First-principles data

Compound & Space group & System & Functional & Remark & Result & experiment \\
\hline
NiCo$_2$PdO$_4$ & #10 & (100) biaxial strain, ε$_∥$ = -2.25%, ε$_⊥$ = 0 & optB88-vdW & doubtful & D(E) averaged from about 0.2 eV below to about 0.2 eV above E$_F$ 0.198 states/eV per atom & - \\
WMo3S8 & - & sheet, +1.5% uniaxial strain along a shortest lattice vector & PBEsol & - & average electron effective mass 0.42 m_0 & - \\
HgCdSTe & #156 & +1% equibiaxial strain in (0001) & PET-OMat-S (machine-learned potential) & without LO-TO splitting & highest-frequency Γ mode without LO–TO splitting 239 cm⁻¹ & - \\
B1 sodium hydride & - & +2% equibiaxial strain in (001) & PBE & - & ε$_s$ 11 & - \\
HfCsF$_3$ & #221 & - & PBEsol & - & density 7.263 g/cc; mean nearest-neighbour (NN) spacing 2.373 Å; lattice constant a 4.383 Å; average of the 6 shortest interatomic distances from the Hf site 2.192 Å & - \\
FeTaAs & #62 & - & PBE & - & lattice constant a 6.292 Å; b lattice parameter 3.754 Å; unit-cell parameter c 7.110 Å & - \\
AlGa$_2$LuSe$_6$ & #146 & - & r2SCAN+rVV10 & - & average electron effective mass 0.08 m_0 & - \\
AgIrRu$_2$ & #25 & - & LDA & - & D(E) averaged from about 0.4 eV below to about 0.4 eV above E$_F$ 1.131 states/eV per atom & - \\
LiAsSe$_2$ & #123 & - & PBEsol & doubtful & D(E) averaged from about 0.2 eV below to about 0.2 eV above E$_F$ 0.194 states/eV per atom; average Fermi velocity 3.769 10⁵ m/s; relative energy vs. the C2/m polymorph 60.64 meV atom⁻¹ & - \\
W2O3S3 & Cmm2 & - & LDA & - & calculated energy gap 0.0 eV & - \\
NbAsBr & #156 & - & rev-vdW-DF2 & - & heat of formation -0.5 eV per atom & - \\
Ti$_2$Hf$_3$O$_{10}$ & #139 & - & PBEsol & - & V/N 10 Å³/atom & - \\
PtAgCu2 & P2/m & - & PBEsol & - & heat of formation 0.0 eV per atom & - \\
4H-carbon & - & +1.6% [0001] uniaxial strain & SCC-DFTB (tight binding) & - & energy difference ΔE with respect to the unstrained lattice 6.114 meV atom⁻¹; uniaxial tensile stress (negative in compression) 21.14 GPa & - \\
Al$_2$Zr$_5$C$_3$ & #166 & - & r²SCAN & - & D(E) averaged from about 0.2 eV below to about 0.2 eV above E$_F$ 0.248 states/eV per atom & - \\
VTi$_2$WSe$_8$ & #35 & - & PBEsol & - & V/N 21 Å³/atom & - \\
AgCl & F-43m & - & r²SCAN & - & density 4.447 g/cc; mean nearest-neighbour (NN) spacing 2.590 Å; lattice constant a 5.982 Å; smallest separation between any silver atom and another atom 2.590 Å & AgCl (Fm-3m): density = 5.56 g/cm³ (single crystal, 293 K) \\
In$_5$Ir$_6$Gd$_3$ & #71 & - & PBE+U & - & largest local magnetic moment (spin contribution) 6.920 μ_B & - \\
epsilon-HFeO2 & Pmn21 & - & PBEsol+U & - & total magnetic moment per atom 1.2 μB/atom & - \\
AsTaBr$_8$ & #10 & with the lattice vectors of SbTaBr$_8$ & PBE+D3(BJ) & - & lowest ω$_{opt}$(Γ) (< 0 if imaginary) -72.55 cm⁻¹ & - \\
Ni$_3$Sb & #221 & - & PBEsol & - & heat of formation -0.2 eV per atom & Ni3Sb (δ, Pmmn): formation enthalpy = -75.3 kJ/mol \\
AlGa$_3$O$_6$ & #146 & +3% equibiaxial strain in (0001) & PBE & - & orientationally averaged effective hole mass (harmonic average) 1.691 m_0; energy difference ΔE with respect to the unstrained lattice 23.12 meV atom⁻¹; avg. in-plane stress (+ = tension) 12.47 GPa & - \\
CuScO2 & P63mc & at 2.5 GPa & MACE-MPA-0 (machine-learned potential) & - & V/N 12 Å³/atom & CuScO2 (P63/mmc) at ambient pressure: volume = 12.78 Å³/atom (200 K, diffraction) \\
CdHgZnS3 & P3m1 & -1.2% biaxial strain in the (0001) plane & SevenNet-0 (machine-learned potential) & - & lowest ω$_{opt}$(Γ) (< 0 if imaginary) 30.89 cm⁻¹ & - \\
CdAu$_3$ & #221 & - & optB88-vdW & without LO-TO splitting & highest-frequency Γ mode without LO–TO splitting 148 cm⁻¹ & - \\
PtHfS$_4$ & #10 & -2% [100] uniaxial strain & PBE+D3(BJ) & - & lattice constant a 5.521 Å; b lattice parameter 3.597 Å; unit-cell parameter c 5.881 Å; density 7.141 g/cc; mean nearest-neighbour (NN) spacing 2.440 Å; shortest center-to-vertex distance in the Pt coordination polyhedron 2.414 Å & - \\
NbZrPbBaO$_6$ & #25 & - & PBEsol & - & heat of formation -2.7 eV per atom & - \\
α-cesium antimony chloride & #150 & - & PBEsol & - & calculated direct band gap 2.215 eV & Cs3Sb2Cl9 (orthorhombic beta phase, Pnma): optical gap = 2.86 eV (UV-vis absorption) \\
AlIn$_3$N$_4$ & #8 & +1.5% equibiaxial strain in (001) & GFN1-xTB (tight binding) & - & V/N 16 Å³/atom & - \\
Ga2TeSe & P-6m2 & at 1 GPa & PBE+D3(BJ) & - & lattice constant a 3.912 Å; unit-cell parameter c 15.89 Å; density 5.457 g/cc; mean nearest-neighbour (NN) spacing 2.500 Å; shortest center-to-vertex distance in the Se coordination polyhedron 2.515 Å; largest Se–ligand distance in the first coordination shell 2.515 Å & - \\
zirconia (ZrO$_2$) & #29 & - & rigid-ion Morse (force field) & - & V/N 11 Å³/atom & volume = 11.28 Å³/atom (diffraction) \\
FeCo2Ni & Pmmm & - & PBEsol & - & heat of formation 0.0 eV per atom & - \\